{"formula": "GaYCu2S4", "sg": "I-4", "xc": "SevenNet-l3i5 (machine-learned potential)", "lowest optical phonon at the zone centre (negative if imaginary) [cm⁻¹]": 50.55}
{"formula": "lithium oxide (Li2O)", "sg": "Pn-3m", "xc": "r2SCAN meta-GGA", "remark": "without LO-TO splitting", "highest zone-center phonon [cm-1]": 752, "measured": "Li2O (antifluorite, Fm-3m): highest zone-centre phonon = 520 cm⁻¹ (powder, Raman spectroscopy)"}